We ran PBEsol on YHf2B6 in P6/mmm and found that its rigidity modulus is 227 GPa and its Young's modulus is 512 GPa. When Ti3AlC in Pm-3m is calculated with r2SCAN, the rigidity modulus is 109 GPa and the Young's modulus is 266 GPa. In the lab, Ti3AlC (Pm-3m) shows a shear modulus of 83.4 GPa (powder) and a Young's modulus of 208.9 GPa (powder).